According to PBEsol, CoNiIn2 [P4/mmm] has an average DOS within approximately ±0.4 eV of the Fermi level of 0.601 states/eV per atom, a near-EF spin polarization of -12.49 % and a maximum spin magnetic moment on a single atom of 0.733 μ_B. At the PBE level, the neutral point defect H_{i} in zirconium nitride [P6_3/mmc] (36-atom cell) shows an average DOS within approximately ±0.4 eV of the Fermi level of 0.261 states/eV per atom. According to PBEsol, Y4In3Cu [Im-3m] has an average DOS within approximately ±0.4 eV of the Fermi level of 0.730 states/eV per atom, a GH of 31.71 GPa, a Hill-averaged Young's modulus of 82.34 GPa, a formation energy referenced to the Pm-3m phases of YCu and YIn of 38.96 meV/atom, a ν (Hill average) of 0.298 and an isotropic aggregate VP of 4.126 km s⁻¹. According to PBEsol, Zr2TiMoSi8 [P2] has an average DOS within approximately ±0.4 eV of the Fermi level of 0.332 states/eV per atom. At the PBE level, LuZrPtAu3 [Cm] shows an average DOS within approximately ±0.4 eV of the Fermi level of 0.348 states/eV per atom. According to PBE, LuFeVO4 [R3m] has an average DOS within approximately ±0.4 eV of the Fermi level of 0.691 states/eV per atom, a near-EF spin polarization of -24.07 % and a maximum spin magnetic moment on a single atom of 3.621 μ_B. According to PBE, Pd3Sb2Se2 [C2/m] has an average DOS within approximately ±0.4 eV of the Fermi level of 0.341 states/eV per atom. At the LDA level, the point defect Ta_{W} in NbWSSe3 [P3m1] (1 in 4) (remark: doubtful) shows an average DOS within approximately ±0.4 eV of the Fermi level of 0.497 states/eV per atom. According to LDA, orthorhombic tungsten ditelluride has an average DOS within approximately ±0.4 eV of the Fermi level of 0.301 states/eV per atom. At the PBEsol level, manganese aluminum boride MAB phase shows an average DOS within approximately ±0.4 eV of the Fermi level of 0.579 states/eV per atom, a near-EF spin polarization of 16.25 % and a maximum spin magnetic moment on a single atom of 0.346 μ_B. In the lab, it shows an ordered moment of 0.71 μB (for Mn, at 1.6 K, by neutron diffraction). At the LDA level, Cd substituting for Ga (next to 1 P and 3 Sb) in Ga2PSb [R3m] (25% Cd) shows an average DOS within approximately ±0.4 eV of the Fermi level of 0.173 states/eV per atom. According to PBE, MnCoNi6 [P4/mmm] has an average DOS within approximately ±0.4 eV of the Fermi level of 1.148 states/eV per atom, a near-EF spin polarization of -53.88 % and a maximum spin magnetic moment on a single atom of 3.300 μ_B. According to rev-vdW-DF2, the point defect Sb_{W} in NbWSe2Te2 [P-6m2] (1 in 4) has an average DOS within approximately ±0.4 eV of the Fermi level of 0.547 states/eV per atom. According to PBE, a neutral N vacancy in Ti2CN [P4/mmm] (32-atom cell) has an average DOS within approximately ±0.4 eV of the Fermi level of 0.305 states/eV per atom. At the r2SCAN level, the point defect Pb_{Zr} in Zr2CSe [R-3m] (1 in 14) shows an average DOS within approximately ±0.4 eV of the Fermi level of 0.262 states/eV per atom. According to r2SCAN, Hf2Ta3NbC6 [Pm] has an average DOS within approximately ±0.4 eV of the Fermi level of 0.268 states/eV per atom. According to RPBE, ordered Au2PbAs0.5PSb0.5 [Cm] has an average DOS within approximately ±0.4 eV of the Fermi level of 0.350 states/eV per atom. At the PBE level, SrHfNi2Sb2 [R3m] shows an average DOS within approximately ±0.4 eV of the Fermi level of 0.236 states/eV per atom. According to PBE, ordered Hf0.5Zr0.5N [P3m1] has an average DOS within approximately ±0.4 eV of the Fermi level of 0.326 states/eV per atom. According to LDA, the neutral point defect V_{Cr} in orthorhombic chromium monoboride (24-atom cell) has an average DOS within approximately ±0.4 eV of the Fermi level of 0.634 states/eV per atom. According to PBEsol, the point defect Co_{Si} (site 3 of 6) in Si6Ge5Sn [P3m1] (1 in 18) has an average DOS within approximately ±0.4 eV of the Fermi level of 0.172 states/eV per atom. According to LDA, the neutral point defect Cu_{As} in ZrCuSiAs [P4/nmm] (32-atom cell) has an average DOS within approximately ±0.4 eV of the Fermi level of 0.237 states/eV per atom. At the PBEsol level, a neutral Mg-on-Au antisite in Mg6AuAg [P4/mmm] (32-atom cell) shows an average DOS within approximately ±0.4 eV of the Fermi level of 0.359 states/eV per atom. At the PBEsol level, the point defect Tl_{Al} in Ga2AlBi3 [P3m1] (1 in 4) shows an average DOS within approximately ±0.4 eV of the Fermi level of 0.117 states/eV per atom. At the LDA (VWN) level, ordered Zr0.5Ti0.5SnSe4 [P2/m] shows an average DOS within approximately ±0.4 eV of the Fermi level of 0.346 states/eV per atom. According to PBE, nickel [Fm-3m] has an average DOS within approximately ±0.4 eV of the Fermi level of 1.541 states/eV per atom, a near-EF spin polarization of -69.76 % and a maximum spin magnetic moment on a single atom of 0.669 μ_B. Experimentally, Ni (Fm-3m) has an ordered moment of 0.6 μB (fcc, for Ni, 0 K, neutron diffraction). At the PBE level, a neutral Br-on-Cl antisite (site 5 of 6) in Ru2Cl3Br3 [Pm] (32-atom cell) (remark: doubtful) shows an average DOS within approximately ±0.4 eV of the Fermi level of 0.581 states/eV per atom. At the PW91 level, Ti2HfCN2 [I4/mmm] shows an average DOS within approximately ±0.4 eV of the Fermi level of 0.373 states/eV per atom. At the PBEsol level, the neutral point defect V_{Pt} in diplatinum silicide [Fmmm] (under +1.2% of biaxial strain in the (110) plane, 24-atom cell) shows an average DOS within approximately ±0.4 eV of the Fermi level of 0.309 states/eV per atom. At the LDA level, Cu6SeS5 [P3m1] shows an average DOS within approximately ±0.4 eV of the Fermi level of 0.311 states/eV per atom. At the rev-vdW-DF2 level, the neutral point defect V_{Ta} in HfTaNbC3 [P3m1] (24-atom cell) shows an average DOS within approximately ±0.4 eV of the Fermi level of 0.286 states/eV per atom. According to PBEsol, BaHfNi4Al6 [P6/mmm] has an average DOS within approximately ±0.4 eV of the Fermi level of 0.587 states/eV per atom.